Simulation summary

Within PET-OMat-S (machine-learned potential), TiMoN2 in P-6 (+2% uniaxial strain along [11-20]) is found to have a cell volume per atom of 10.7 Å³ per atom. ordered W0.5Mo1.5N in Cm, #8 ((001)-plane biaxial strain: -3%) was studied in GGA-PBE, where its cell volume per atom equals 11.9 Å³ per atom. Within PBE+U, FeRuSr3O7 in I4mm, #107 is found to have a cell volume per atom of 13.5 Å³ per atom. ordered In0.5Ga0.5P0.25As0.5Sb0.25 in Pmm2, #25 (-1.6% strain applied along the [001] axis) was studied in GGA-PBEsol, where its cell volume per atom equals 26.0 Å³ per atom. AlGaIn5N7 in R3m, #160 ((0001)-plane biaxial strain: -1.2%) was studied in GGA-PBE, where its cell volume per atom equals 14.4 Å³ per atom. PbCs2O3 in Cmcm, #63 was studied in MACE-MPA-0 (machine-learned potential), where its cell volume per atom equals 23.5 Å³ per atom. HgSbS2 in R-3m, #166 was studied in GGA-PBEsol, where its cell volume per atom equals 22.9 Å³ per atom. Within PET-OMat-S (machine-learned potential), Os2LuSi2 in I4/mmm, #139 is found to have a cell volume per atom of 16.5 Å³ per atom. D019 Rh3Mo was studied in SevenNet-0 (machine-learned potential), where its cell volume per atom equals 14.5 Å³ per atom. In experiments on it, the volume is 14.02 Å³/atom (diffraction). L12 Sn3La in Pm-3m, #221 (+1.5% strain applied along the [001] axis) was studied in PET-MAD-S 1.6 (machine-learned potential), where its cell volume per atom equals 27.3 Å³ per atom. When unstrained Sn3La (Pm-3m) is measured, the volume is 27.34 Å³/atom (diffraction). L12 YAl3 in Pm-3m was studied in DFT-LDA, where its cell volume per atom equals 18.3 Å³ per atom. Within r²SCAN, Zn3PAs in Cmme (at 8 GPa) is found to have a cell volume per atom of 17.4 Å³ per atom.